{"compound": "CaHf2O5", "space_group": "Cmcm", "system": "oxygen-site nitrogen (N_O) (next to 2 Ca and 2 Hf), 1/20 substitution", "method": "LDA", "total magnetic moment per cell [μB]": 0.998}
{"compound": "MnTiO3", "space_group": "R3c", "method": "TPSS", "largest on-site spin moment [μB]": 4.187, "measured": "ordered moment = 3.9 μB (for Mn, at 2 K, by neutron diffraction)"}
{"compound": "Rh2Co2NiPtAl6", "space_group": "Imm2", "method": "LDA", "near-Fermi-level density of states (DOS, window half-width ≈ 0.4 eV) [states/eV per atom]": 0.533, "spin polarisation of the electronic states near the Fermi level [%]": 1.36, "largest on-site spin moment [μB]": 0.362}
{"compound": "SiP", "system": "C substituting for P (site 2 of 3) in a sheet, 1 in 18", "method": "PBE", "E_vac − E_F [eV]": 5.20}
{"compound": "AlB2-type scandium diboride", "system": "(11-20) slab, 9.4 Å thick layer", "method": "PBEsol", "remark": "doubtful", "near-Fermi-level density of states (DOS, window half-width ≈ 0.2 eV) [states/eV per atom]": 0.436}
{"compound": "NbW3S7Se", "space_group": "P3m1", "system": "neutral sulfur-site vacancy (V_S) (site 4 of 7), supercell of 36 atoms", "method": "PBE", "near-Fermi-level density of states (DOS, window half-width ≈ 0.4 eV) [states/eV per atom]": 0.187}
{"compound": "LiH2N", "space_group": "C2", "system": "Cd substituting for Li (4-fold site), 1 in 8", "method": "MACE-MPA-0 (machine-learned potential)", "substitutional energy [eV]": 1.95}
{"compound": "Mo3S4Se2", "system": "neutral sulfur-site vacancy (V_S) (site 2 of 4) in a sheet, supercell of 27 atoms", "method": "LDA", "E_vac − E_CBM [eV]": 4.69}
{"compound": "WPdSi", "space_group": "Pnma", "system": "(010) surface, 7.3 Å film", "method": "PBE", "mean NN distance [Å]": 2.413, "slab thickness d between the centres of the outermost atoms [Å]": 5.760, "shortest interatomic distance [Å]": 2.375}
{"compound": "MnNi3", "system": "(111) surface slab, with a thickness of about 8 Å", "method": "WC", "total magnetic moment per atom [μB/atom]": 1.27}
{"compound": "SrHBr (strontium hydride bromide)", "space_group": "P4/nmm", "system": "bromine-site tellurium (Te_Br), 1/16 substitution", "method": "RPBE", "remark": "doubtful: it includes the strain energy of another functional's geometry", "substitutional energy [eV]": 2.86}
{"compound": "ordered Ge0.5SiSn0.5C", "space_group": "P3m1", "system": "neutral carbon-site vacancy (V_C) (next to 1 Si), supercell of 24 atoms", "method": "PBEsol", "near-Fermi-level density of states (DOS, window half-width ≈ 0.4 eV) [states/eV per atom]": 0.243}
{"compound": "ZrPtGe2", "space_group": "Pmn2_1", "method": "LDA", "near-Fermi-level density of states (DOS, window half-width ≈ 0.2 eV) [states/eV per atom]": 0.374}
{"compound": "Ni2CuAl3", "space_group": "P4mm", "method": "PBEsol", "a [Å]": 3.017, "c-axis lattice parameter [Å]": 8.134}
{"compound": "matlockite-type BaFCl", "space_group": "P4/nmm", "system": "O substituting for F, 25% O", "method": "PBE", "total magnetic moment per cell [μB]": 1, "largest on-site spin moment [μB]": 0.467}
{"compound": "Li2NbBiO6", "space_group": "R3", "system": "niobium-site molybdenum (Mo_Nb), 1/4 substitution", "method": "LDA", "remark": "doubtful", "total magnetic moment per cell [μB]": 0.000, "largest on-site spin moment [μB]": 0.000}